DFT results

InScYN$_{3}$ [P3m1] by PBE => lattice constant a 3.355 Å, lattice constant c 8.042 Å, density 6.156 g/cm³, mean distance to the nearest neighbour 2.330 Å, shortest distance from N to its first shell of neighbours 2.273 Å, longest distance from N to its first shell of neighbours 2.396 Å
Ti$_{2}$AgYO$_{6}$ [I$\bar{4}$2m] by LDA => energy of formation -3.0 eV per atom
AlInO$_{3}$ [R3m], uniaxial strain ∥ [0001]: -0.8% by LDA => energy relative to the unstrained cell 0.569 meV/atom, uniaxial stress, positive in tension -2.143 GPa
TiCu [R-3m] by PET-OMAD-S (machine-learned potential) => energy of formation 0.1 eV per atom [lab value: TiCu (P4/nmm): formation enthalpy = -19.2 kJ/mol (powder, high-temperature calorimetry)]
NaCl-type scandium monoselenide by PBEsol => volume 20 Å³ per atom [lab value: volume = 20.09 Å³/atom (diffraction)]
Ba2HfNbO6 [P4/mmm] by PBE => volume 15 Å³ per atom
Hf$_{2}$PbBaO$_{6}$ [Pmm2] by PBE => mean electron mass 0.92 electron masses
PtCr$_{3}$ [P6$_{3}$/mmc] by TPSS (remark: doubtful: it includes the strain energy of another functional's geometry) => energy relative to the Pm-3n structure 13.85 meV/atom
ordered Ba$_{0.5}$Sr$_{0.5}$Ga$_{4}$ [C2/m] by PET-MAD-S 1.6 (machine-learned potential) => energy of formation -0.5 eV per atom
beta-nickel monoaluminide, uniaxial strain ∥ [111]: +2% by EAM (force field) => lowest optical phonon at the zone centre (negative if imaginary) 247.4 cm⁻¹
AlGa$_{2}$PAs$_{2}$ [I$\bar{4}$m2] by PBEsol => calculated band gap 1.0 eV
HfV2O6 [C222], -3% biaxial strain in the (100) plane, other dimensions held by vdW-DF-C09 => density of states within about 0.2 eV of the Fermi level 0.258 states/eV per atom, spin polarisation near the Fermi level 85.89 %, largest spin moment on one atom 0.903 μB
t-zirconium oxide by PBEsol => volume 11 Å³ per atom [lab value: volume = 11.13 Å³/atom (diffraction)]
ordered SnHf$_{0.5}$Ti$_{0.5}$O$_{3}$ [Fm$\bar{3}$m], same cell size and shape as Pb$_{2}$HfTiO$_{6}$ by PBE => calculated band gap 1.8 eV
Ru2PdNiSi8 [P2/m] by SCAN (remark: doubtful: it includes the strain energy of another functional's geometry) => energy of formation -0.3 eV per atom
SiPb [I$\bar{4}$m2] by r2SCAN => energy of formation 0.6 eV per atom
ZnSn$_{2}$CuO$_{4}$ [I4mm] by PBE+D3(BJ) => density of states within about 0.2 eV of the Fermi level 0.216 states/eV per atom
Au$_{4}$Y$_{3}$ [R$\bar{3}$] by r2SCAN => density 11.20 g/cm³, mean distance to the nearest neighbour 2.901 Å, lattice constant a 13.42 Å, lattice constant c 6.016 Å, mean distance from the Au site to its first shell of neighbours 3.155 Å [lab value: a = 13.366, c = 5.964 Å (296 K, X-ray diffraction)]
PdSi [P4/nmm] by r2SCAN => density 7.852 g/cm³, mean distance to the nearest neighbour 2.449 Å, lattice constant a 3.375 Å, lattice constant c 4.993 Å, mean distance from the Pd site to its 6 nearest neighbours 2.527 Å [lab value: PdSi (MnP type, Pnma): density = 7.693 g/cm³ (X-ray density)]
AlCu$_{2}$Co [P2/m] by PBE => volume 12 Å³ per atom
MgZn7S6Se2 [P3m1] by r²SCAN+D4 => calculated smallest direct gap 2.157 eV
ZnCdCuO$_{3}$ [Imm2] by MACE-MPA-0 (machine-learned potential) (remark: doubtful: it relaxed to a cell whose proportions differ from the given one's by over 8%) => lowest optical phonon at the zone centre (negative if imaginary) 77.30 cm⁻¹
InAgPdFe [F$\bar{4}$3m] by LAK => net moment 0.8 μB per atom
Sn$_{2}$Pd$_{3}$Ag$_{3}$ [P$\bar{6}$m2] by MACE-MPA-0 (machine-learned potential) => shear modulus (Hill average) 26.94 GPa, Young's modulus (Hill average) 73.97 GPa, elastic constant C11 134.5 GPa, elastic constant C12 77.16 GPa, elastic constant C13 75.01 GPa, elastic constant C33 148.7 GPa